- hexagonal CaMo₆Te₆ (space group P6̄), V(Te)⁰ (site 1 of 2), 26 atoms per supercell: HSE calculated largest Eg near the Fermi energy 0.259 eV, calculated electronic gap between occupied and empty levels 0.259 eV
- monoclinic Mg₄Zn₄S₇Se (space group Pm), V(S)⁰ (site 7 of 7), 32 atoms per supercell: DSH calculated largest Eg near the Fermi energy 2.637 eV, calculated electronic gap between occupied and empty levels 2.637 eV
- YInAl2N4 (space group I-4), neutral Al vacancy (site 1 of 2), 40-atom cell: HSEsol calculated largest Eg near the Fermi energy 0.780 eV, calculated electronic gap between occupied and empty levels 0.761 eV, net spin magnetic moment per cell 3 μB, largest single-site spin moment (m_max) 0.541 μB
- monoclinic KCr₃S₅ (space group C2/m): HISS (remark: not the ground state) calculated largest Eg near the Fermi energy 2.120 eV, calculated electronic gap between occupied and empty levels 2.120 eV, largest single-site spin moment (m_max) 3.023 μB
- triclinic NaFeSO₄F (space group P1̄), N(O) (site 4 of 4), substitution level 1/16: HSE (remark: doubtful: the result may owe much to the strain of another method's geometry) calculated largest Eg near the Fermi energy 1.494 eV, calculated electronic gap between occupied and empty levels 1.170 eV
- rhombohedral Ba₃Sc₄O₉ (space group R3̄m), Ti(Sc) (site 2 of 2), substitution level 1/12: HSE calculated largest Eg near the Fermi energy 2.921 eV, calculated electronic gap between occupied and empty levels 1.980 eV, net spin magnetic moment per cell 1 μB, largest single-site spin moment (m_max) 0.707 μB
- rhombohedral MgZn₆Se₇ (space group R3m), V(Se)⁰ (site 7 of 7), 42 atoms per supercell: r2SCAN0 calculated largest Eg near the Fermi energy 3.243 eV, calculated electronic gap between occupied and empty levels 3.243 eV
- orthorhombic TaO₂F (space group Imma), Hf(Ta), substitution level 1/8: HSE calculated largest Eg near the Fermi energy 3.617 eV, calculated electronic gap between occupied and empty levels 0.000 eV, largest single-site spin moment (m_max) 0.190 μB [lab value: undoped TaO2F (Pm-3m): optical gap 4.1 eV (powder, diffuse reflectance)]
- NaLiSeO4 (space group I-4): evGW0@r2SCAN calculated largest Eg near the Fermi energy 8.243 eV, calculated electronic gap between occupied and empty levels 8.243 eV
- wurtzite-stannite Cu₂HgSiS₄: PBE0 calculated largest Eg near the Fermi energy 2.334 eV, calculated electronic gap between occupied and empty levels 2.334 eV
- tetragonal Mg₁₁MnB₄N₁₂ (space group I4/mmm), middle pair: revPBE0 calculated largest Eg near the Fermi energy 2.125 eV, calculated electronic gap between occupied and empty levels 2.125 eV, net spin magnetic moment per cell 10 μB, largest single-site spin moment (m_max) 4.112 μB
- orthorhombic VNbO₄ (space group Pmma), W(Nb), substitution level 1/4: r²SCAN calculated largest Eg near the Fermi energy 0.263 eV, calculated electronic gap between occupied and empty levels 0.263 eV
- rhombohedral Mg₄Zn₃O₇ (space group R3m), N(O) (site 5 of 7), 14.3% N-doped: GGA-PBEsol calculated largest Eg near the Fermi energy 1.376 eV, calculated electronic gap between occupied and empty levels 0.000 eV
- CsK2CdF5 (space group Immm), neutral F vacancy (next to 2 Cd), 36-atom cell: HISS calculated largest Eg near the Fermi energy 4.549 eV, calculated electronic gap between occupied and empty levels 1.671 eV, net spin magnetic moment per cell 1 μB, largest single-site spin moment (m_max) 0.062 μB
- wolframite-type NiMoO₄ (space group P2/c), Mn(Ni), substitution level 1/4: HSE (remark: not the ground state) calculated largest Eg near the Fermi energy 2.269 eV, calculated electronic gap between occupied and empty levels 2.269 eV, net spin magnetic moment per cell 11 μB, largest single-site spin moment (m_max) 4.289 μB [lab value: undoped NiMoO4 (P2/c): band gap 1.7 eV (polycrystal, 295 K, optical reflectance edge)]
- rhombohedral MgZnIn₄O₈ (space group R3m): HSE calculated largest Eg near the Fermi energy 2.846 eV, calculated electronic gap between occupied and empty levels 2.846 eV
- monoclinic InWO₄F (space group C2/m), P(O) (site 1 of 3), substitution level 1/16: HSE calculated largest Eg near the Fermi energy 1.981 eV, calculated electronic gap between occupied and empty levels 1.981 eV, net spin magnetic moment per cell 1 μB, largest single-site spin moment (m_max) 0.467 μB
- orthorhombic CsH₂AsO₄ (space group Fdd2), Cl(O) (site 1 of 2), substitution level 1/16: M06-SX (remark: doubtful) calculated largest Eg near the Fermi energy 2.168 eV
- rhombohedral Al₅P₃AsSb (space group R3m): HSE calculated largest Eg near the Fermi energy 0.727 eV, calculated electronic gap between occupied and empty levels 0.727 eV
- monoclinic In₅P₃Sb₂ (space group C2): HSE calculated largest Eg near the Fermi energy 0.761 eV, calculated electronic gap between occupied and empty levels 0.761 eV
- rhombohedral Sr₃ScRhO₆ (space group R3̄c), Pd(Rh), substitution level 1/4: r2SCAN+rVV10 calculated largest Eg near the Fermi energy 0.990 eV, calculated electronic gap between occupied and empty levels 0.000 eV
- SiO2 (space group Ibam), Zn substituting for Si (site 2 of 2), 1 in 12: CAM-B3LYP (remark: doubtful) calculated largest Eg near the Fermi energy 4.844 eV [lab value: undoped SiO2 (hexagonal, P3121): band gap 8.9 eV (direct)]
- monoclinic BaCuSi₂P₃ (space group P2₁/m), Ag(Cu), substitution level 1/6: HSE calculated largest Eg near the Fermi energy 1.250 eV, calculated electronic gap between occupied and empty levels 1.250 eV
- AgAuCl₄, Mg(Ag) in a sheet, substitution level 1/6: WC calculated largest Eg near the Fermi energy 0.662 eV, calculated electronic gap between occupied and empty levels 0.000 eV